Simulation summary

cubic Al2Pd [Fm-3m, No. 225], -1% (110) biaxial strain by HSE12s → computed band gap 0.00 eV
rhombohedral BiSnAs2 [R3m, No. 160] by DFT-HSE06 → computed band gap 0.00 eV
hexagonal Co3Mo2Si [P63/mmc, No. 194] by SCAN → computed band gap 0.00 eV
orthorhombic GeSi5 [C222, No. 21], -1.5% (001) biaxial strain by GW (G₀W₀@HSE06) → computed band gap 0.95 eV
SrHOBr [C2/m] by TASK → computed band gap 7.31 eV
Cu2CoCl4 [I-42m] by r2SCAN+rVV10 → computed band gap 1.15 eV
tetragonal C2HgN2 [I-42d, No. 122] by rev-vdW-DF2 (remark: doubtful: it relaxed to a cell whose proportions differ from the given one's by over 8%) → computed band gap 4.31 eV
rutile tantalum dioxide [P42/mnm, No. 136], +2.25% uniaxial deformation along [100] by DFT-HSE06 → computed band gap 0.00 eV [expt.: TaO2 (P42/mnm): band gap 0.3 eV (film, spectroscopic ellipsometry)]
tetragonal ZnPt3V2 [P4/mmm, No. 123] by SCAN → computed band gap 0.00 eV
orthorhombic ordered Si0.5Ge0.4Sn0.1 [Imm2, No. 44], 4 GPa by evGW0@r2SCAN → computed band gap 0.52 eV
Cd5Se4Te [I4/mmm] by DFT-HSE06 → computed band gap 0.00 eV [expt.: CdSe0.8Te0.2 (alloy, P63mc): band gap 1.56 eV (film, optical absorption)]
tetragonal Sn4PdNiOs2Ta4 [I-4, No. 82] by DFT-HSE06 → computed band gap 0.84 eV
hexagonal FeN3O3Br [P63mc, No. 186], 3 GPa by HSE06+D3 → computed band gap 2.35 eV
orthorhombic ordered Cs2HgAs0.5Sb0.5 [Amm2, No. 38] by DFT-HSE06 → computed band gap 0.00 eV
Rh2O3(II)-type iron(III) oxide by DFT-HSE06 → computed band gap 2.18 eV [expt.: Fe2O3 (hematite, R-3c): band gap 2.1 eV (n-type)]
orthorhombic CuLa3 [Imm2, No. 44] by WC → computed band gap 0.00 eV
Cs2BaSrTe2F2 [P4mm] by DFT-HSE06 → computed band gap 1.94 eV
orthorhombic GaPtMo [Cmmm, No. 65], using the MoPtAl cell parameters by OFR2 → computed band gap 0.00 eV
orthorhombic In5La4Te13 [Pbam, No. 55] by M06-SX → computed band gap 0.00 eV
cubic Ga3Y [Pm-3m, No. 221], -3% (001) biaxial strain by DFT-PBEsol → computed band gap 0.00 eV
Na4Y2ScInS8 [C2/m], on the lattice of Na4Y2ScInSe8 by DFT (LDA) → computed band gap 0.85 eV
tetragonal MnPb4Se2Te3 [I4mm, No. 107], +1.2% (001) biaxial strain by DFT-HSE06 (remark: not the ground state) → computed band gap 0.85 eV
monoclinic In3AsS3 [Cm, No. 8], -0.75% (010) biaxial strain by DFT-HSE06 → computed band gap 1.29 eV
UNi2Si2 [I4/mmm] by PBEsol+SOC → computed band gap 0.00 eV [expt.: band gap 0 eV (ThCr2Si2 type, a metal, no gap)]
orthorhombic ordered CdS0.25Se0.5Te0.25 [Pmm2, No. 25], 2 GPa by HSE06@PBE → computed band gap 1.20 eV
FeCoIn [I4mm] by LDA (VWN) → computed band gap 0.00 eV
trigonal plutonium(III) oxysulfide [P-3m1, No. 164], under uniaxial strain of +2.4% in the [0001] direction, other dimensions fixed by DFT-HSE06 → computed band gap 0.82 eV
FeSbTe [P21/c], +2.25% uniaxial strain along [100], other dimensions held by HLE17 → computed band gap 0.28 eV
AlIn2GaP3Sb [Pm], -0.8% biaxial strain in the (001) plane by B3LYP → computed band gap 1.52 eV
tetragonal SnHgCuAgTe4 [I-4, No. 82] by PBEsol0 → computed band gap 0.75 eV
orthorhombic AlHg2CuTe4 [Pmn21, No. 31], under uniaxial strain of -3% in the [100] direction, other dimensions fixed by DFT-HSE06 → computed band gap 0.96 eV
trigonal manganese silicon telluride [P-31c, No. 163] by DFT-HSE06 (remark: not the ground state) → computed band gap 0.87 eV